DFT results

hybrid DFT (HSE06) predicts that CaMgZr2N4 (space group P2/m) has a calculated least direct gap of 1.68 eV. hybrid DFT (HSE06) predicts that Nd2Ti2O7 (neodymium dititanate) (space group No. 4) (remark: 4f levels left out) has a calculated least direct gap of 4.55 eV. hybrid DFT (HSE06) gives AgBiSBr2 (space group No. 63) a calculated least direct gap of 1.34 eV. hybrid DFT (HSE06) gives pyrite-type MgSe2 a calculated least direct gap of 2.84 eV. hybrid DFT (HSE06) gives AuAlGeSe4 (space group C2) a calculated least direct gap of 2.09 eV and a calculated band gap with spin-orbit coupling of 2.05 eV. DFT (r2SCAN) gives TaWO5(ClO2) (space group No. 2) a calculated least direct gap of 2.36 eV. hybrid DFT (HSE06) gives Ge5Sb2Se8 (space group No. 8) a calculated least direct gap of 0.52 eV. hybrid DFT (HSE06) predicts that Li4TiO4 (lithium orthotitanate) (space group No. 63) has a calculated least direct gap of 6.53 eV. DFT (r2SCAN) gives CsInO2 (space group No. 33) a calculated least direct gap of 2.53 eV. r2SCAN+rVV10 gives LiCl3 (space group No. 62) a calculated least direct gap of 2.88 eV. hybrid DFT (HSE06) gives Be2BrF3 (space group No. 4) a calculated least direct gap of 6.77 eV. In the lab, InTe (tetragonal TlSe-type, I4/mcm) shows a band gap of 0.4 eV (77 K, scanning tunnelling spectroscopy). hybrid DFT (HSE06) predicts that InTe (indium monotelluride) (space group No. 160) has a calculated least direct gap of 1.02 eV. DFT (r2SCAN) gives TiSb12O20 (space group No. 197) a calculated least direct gap of 3.07 eV. When Na3BiO4 (P2/c) is measured, the band gap is 2.61 eV (monoclinic, powder). hybrid DFT (HSE06) gives Na3BiO4 (space group No. 13) a calculated least direct gap of 2.76 eV. hybrid DFT (HSE06) predicts that C2ON2 (space group No. 63) has a calculated least direct gap of 3.31 eV. DFT (r2SCAN) predicts that RbNaNb2O6 (space group No. 99) has a calculated least direct gap of 2.99 eV.